Compound & Space group & System & Functional & Remark & Result & experimental value \\
\hline
Mg2Cd2SSeTe2 & Pmm2 & - & r2SCAN & doubtful & m_h* (harmonic average over directions) 0.372 m0 & - \\
GdCoAgB2 & I-4m2 & - & rSCAN & - & near-Fermi-level density of states (DOS, window half-width ≈ 0.2 eV) 0.556 states/eV per atom; spin polarization near the Fermi level -20.75 %; max. atomic spin moment m_s 6.803 μ_B & - \\
MgZnGe2O6 & R3 & - & SevenNet-l3i5 (machine-learned potential) & - & bulk modulus 161 GPa & - \\
nickel phosphorus trisulfide & C2/m & - & LDA & not the ground state & calculated energy gap 0.00 eV & optical gap = 1.8 eV (roughly, the onset of absorption above weak d–d peaks, between 10 and 400 K, by spectroscopic ellipsometry, on a single crystal) \\
Ag2AlGaSe4 & Aem2 & - & PBE & - & energy relative to the I-4 ordering 46.97 meV/atom & - \\
rock-salt RbH & Fm-3m & - & PBEsol & - & volume 26.0 Å³/atom & volume = 27.35 Å³/atom (298 K, diffraction) \\
RuNbO4 & Cmmm & - & MACE-MPA-0 (machine-learned potential) & - & lowest zone-centre optic mode frequency (negative when imaginary) -98.87 1/cm & - \\
delafossite silver chromite & - & - & PBEsol & not the ground state; doubtful: it includes the strain energy of another functional's geometry & formation energy from the elements -1.42 eV per atom & - \\
Sr2LaBiO6 & P4/mmm & - & LAK & doubtful: it includes the strain energy of another functional's geometry & formation energy from the elements -2.33 eV per atom & - \\
ordered Ge1.5Si1.5N4 & Pm & under biaxial strain of -1% in the (100) plane & PBEsol & - & volume 11.2 Å³/atom & - \\
HfGeSi2O8 & Pmmm & +2.4% uniaxial strain parallel to [100] & PBE & - & m_h* (harmonic average over directions) 1.691 m0; strain energy 6.337 meV/atom; axial stress under uniaxial loading (tensile positive) 8.664 GPa & - \\
ScYAl2N4 & P2/m & under biaxial strain of -3% in the (010) plane & PBEsol & - & distance from nitrogen to the furthest atom in its first coordination sphere 2.272 angstrom; lattice strain perpendicular to the (010) planes 1.910 % & - \\
Hf2RuN3 & P-3m1 & - & LAK & - & near-Fermi-level density of states (DOS, window half-width ≈ 0.4 eV) 0.146 states/eV per atom & - \\
alpha-manganese(III) oxide & Ia-3 & uniaxial ε_[001] = +1.5%, ε_⊥ = 0 & PBEsol & - & average nearest-neighbor distance 1.925 angstrom; minimum distance from Mn to its nearest neighbors 1.917 angstrom; distance from manganese to the furthest atom in its first coordination sphere 2.246 angstrom & - \\
Ag2Sn2C3 & R3m & - & PBEsol & - & near-Fermi-level density of states (DOS, window half-width ≈ 0.2 eV) 0.247 states/eV per atom & - \\
Pb2Zn3S4Se & R3m & - & PET-OMAD-S (machine-learned potential) & - & volume 24.6 Å³/atom & - \\
rhombohedral graphite (carbon) & R-3m & under biaxial strain of +1.5% in the (0001) plane & rev-vdW-DF2 & - & strain energy 14.51 meV/atom; mean in-plane normal stress in the tension-positive convention 17.31 GPa & - \\
La2NAs & P3m1 & - & PBEsol & - & volume 28.3 Å³/atom & - \\
ZrTiO4 & Cmmm & -1.6% biaxial strain in the (100) plane & PBE & - & lowest zone-centre optic mode frequency (negative when imaginary) -123.8 1/cm; mean electronic dielectric constant ε_∞ 6.406; static refractive index n(0) averaged over directions 2.531 & ZrTiO4 (Pbcn): refractive index = 2.2 (film, at 500 nm) \\
NaSbSeTe & P3m1 & - & PET-OMat-S (machine-learned potential) & doubtful: it relaxed to a cell whose proportions differ from the given one's by over 8% & volume 37.4 Å³/atom & - \\
Ti5C2N3 & I4/mmm & under biaxial strain of -0.5% in the (110) plane & optB86b-vdW & - & near-Fermi-level density of states (DOS, window half-width ≈ 0.2 eV) 0.336 states/eV per atom & - \\
Pd5AlI2 & - & freestanding sheet & PBE & - & calculated energy gap 0.00 eV & - \\
Rb6NiGe2O8 & P-1 & - & r2SCAN & - & magnetization M 0.00 Bohr magnetons per atom & - \\
PtNiGe2 & Pmn2_1 & -3% uniaxial strain parallel to [010] & PBEsol & - & near-Fermi-level density of states (DOS, window half-width ≈ 0.2 eV) 0.362 states/eV per atom; strain energy 5.505 meV/atom; axial stress under uniaxial loading (tensile positive) -3.804 GPa & - \\